{"compound": "tristrontium tungstate (Sr3WO6)", "space_group": "#148", "method": "hybrid DFT (HSE06)", "computed min. direct gap [eV]": 4.77}
{"compound": "calcium magnesium nitride (CaMg2N2)", "space_group": "#164", "method": "hybrid DFT (HSE06)", "computed min. direct gap [eV]": 3.25, "expt.": "band gap 3.25 eV (powder, optical reflectance)"}
{"compound": "SrBi2Te4 (strontium bismuth telluride)", "space_group": "#166", "method": "hybrid DFT (HSE06)", "computed min. direct gap [eV]": 1.29, "computed electronic band gap E_g with SOC included [eV]": 0.34, "ρ [g/cc]": 6.59, "E_hull (compound itself excluded from the hull) [meV per atom]": 39}
{"compound": "PbAu3O6", "space_group": "R-3", "method": "hybrid DFT (HSE06)", "computed min. direct gap [eV]": 1.52}
{"compound": "As2 Ba1 Ga2 O7", "space_group": "#155", "method": "hybrid DFT (HSE06)", "computed min. direct gap [eV]": 5.54, "ρ [g/cc]": 4.28, "E_hull (compound itself excluded from the hull) [meV per atom]": -28}
{"compound": "Sr3B2S6", "space_group": "C2/c", "method": "r²SCAN+rVV10", "computed min. direct gap [eV]": 2.62}
{"compound": "NaPt2Se3 (sodium platinum selenide)", "space_group": "#186", "method": "hybrid DFT (HSE06)", "computed min. direct gap [eV]": 1.69, "computed electronic band gap E_g with SOC included [eV]": 1.53}
{"compound": "Cu2CdIn2Se5 (copper cadmium indium selenide)", "space_group": "#20", "method": "hybrid DFT (HSE06)", "computed min. direct gap [eV]": 0.82, "computed electronic band gap E_g with SOC included [eV]": 0.74}